First-principles data

full-Heusler TaFe2Al (space group Fm-3m), at a pressure of 8 GPa
functional: r2SCAN
lowest q = 0 optical phonon frequency ν_opt (minus sign if imaginary): 236.0 cm⁻¹
average lattice thermal conductivity at 300 K: 41.38 W/(m·K)
Tr(κL)/3 at 300 K with zero isotopic mass variance: 41.94 W/(m·K)

Heusler MnCo2Ge
functional: OFR2
net magnetic moment μ: 1.2 Bohr magnetons per atom
measured: saturation moment per atom = 1.28 μB (L21, spontaneous magnetisation at 4.2 or 5 K)

ScB2C2 (space group I4/mcm)
functional: PET-MAD-S 1.6 (machine-learned potential)
compression modulus: 178 GPa

ordered Hg0.8Cd0.2S (space group I-4m2)
functional: PBEsol
compression modulus: 60 GPa

Ga5N2P3 (space group R3m)
functional: PET-MAD-S 1.6+D3(BJ) (machine-learned potential)
elastic stiffness constant C44: 57.96 GPa
VRH Poisson's ratio: 0.261
empirical Vickers hardness estimate: 9.688 GPa
longitudinal wave velocity of the polycrystalline aggregate: 6.430 km s⁻¹
vt (polycrystal): 3.658 km s⁻¹
θD from the mean sound velocity: 477.8 K

cubic AlN (space group F-43m), under biaxial strain of -3% in the (001) plane
functional: mBEEF
cell volume per atom: 10 Å3/atom
measured: unstrained AlN (P63mc): volume = 10.43 Å³/atom (diffraction)

Ag2ZnGeS3Te (space group Cm)
functional: r²SCAN+SOC
theoretical direct gap Eg,dir: 0.501 eV

HfAuMg2 (space group F-43m)
functional: HSE06
theoretical E_gap: 0.0 eV

Ca2HfTaSb4 (space group P2/m)
functional: r2SCAN
remark: without LO-TO splitting
highest-frequency Γ mode without LO–TO splitting: 209 cm⁻¹

Ga2Al3P2Sb3 (space group R3m), at a pressure of 3 GPa
functional: PET-OMAD-S (machine-learned potential)
cell volume per atom: 24 Å3/atom

MgZr2Rh (space group P4mm), at 3 GPa
functional: MACE-MPA-0 (machine-learned potential)
lowest q = 0 optical phonon frequency ν_opt (minus sign if imaginary): 114.9 cm⁻¹

Hf2WAl3 (space group R-3m), -1.5% uniaxial strain along [0001]
functional: r2SCAN
cell volume per atom: 17 Å3/atom

Ag3AsS4 (space group I-42m)
functional: BEEF-vdW
E_form: -0.1 eV per atom

ScHfZnSn (space group P4mm)
functional: r2SCAN
ρ: 8.442 g/cc
average nearest-neighbor distance: 2.946 angstrom
lattice parameter a: 3.123 angstrom
lattice parameter c: 8.217 angstrom
average of the 12 shortest interatomic distances from the Sn site: 3.143 angstrom

NaRb2TlBr6 (space group R-3), cell parameters taken from NaRb2TlCl6
functional: HSE06
theoretical direct gap Eg,dir: 2.578 eV

InGa6P7 (space group R3m)
functional: optB88-vdW
cell volume per atom: 22 Å3/atom

InGa2P3 (space group I-4m2)
functional: HSE06
cell volume per atom: 22 Å3/atom

Y4ScAlN6 (space group C2/m)
functional: HSE06
mean bond length at the Sc site for 6-fold coordination: 2.306 angstrom
mean bond length at the Al site for 6-fold coordination: 2.284 angstrom

RbBrF2 (space group R-3m), -2.25% biaxial strain in the (0001) plane, other dimensions held
functional: SevenNet-l3i5 (machine-learned potential)
remark: doubtful: it relaxed to a cell whose proportions differ from the given one's by over 8%
lowest q = 0 optical phonon frequency ν_opt (minus sign if imaginary): 57.80 cm⁻¹

Cr2WRh9 (space group P-3m1)
functional: PET-OMat-S (machine-learned potential)
remark: without LO-TO splitting
highest-frequency Γ mode without LO–TO splitting: 247 cm⁻¹

Sr2TlInCl2Br4 (space group Pm)
functional: PET-OMAD-S (machine-learned potential)
E_form: -1.7 eV per atom

PtPd2 (space group Cmcm)
functional: EAM (force field)
remark: without LO-TO splitting
highest-frequency Γ mode without LO–TO splitting: 209 cm⁻¹

hexagonal Gd2O3, under biaxial strain of -1.2% in the (10-10) plane
functional: PET-OMat-S (machine-learned potential)
lowest q = 0 optical phonon frequency ν_opt (minus sign if imaginary): 99.96 cm⁻¹

Rh4Cu (space group I4/m)
functional: SOGGA
cell volume per atom: 13 Å3/atom

GaAlB2P4 (space group Amm2)
functional: SevenNet-l3i5 (machine-learned potential)
cell volume per atom: 15 Å3/atom

CsGeO6I (space group P312)
functional: PBEsol
arithmetic mean of the Voigt and Reuss shear moduli: 26.82 GPa
VRH-averaged elastic modulus E: 69.61 GPa
elastic stiffness constant C11: 160.5 GPa
elastic stiffness constant C12: 70.98 GPa
elastic stiffness constant C13: 17.74 GPa

Tm2In (space group P63/mmc)
functional: HISS
theoretical E_gap: 0.0 eV

WHfMoO6 (space group P1)
functional: r²SCANh
remark: not the ground state
largest single-site spin moment (m_max): 0.951 Bohr magnetons

BaNiZnF6 (space group P312)
functional: r2SCAN
E_form: -3.0 eV per atom

Fe2Ga2S5 (space group P-3m1)
functional: r²SCAN+rVV10
remark: not the ground state
E_form: -0.7 eV per atom

TaTiW2 (space group Fm-3m)
functional: r2SCAN
E_form: 0.0 eV per atom

ordered Sc0.5Al0.5N (space group P-4m2), under biaxial strain of +1% in the (001) plane
functional: PBEsol
theoretical E_gap: 2.0 eV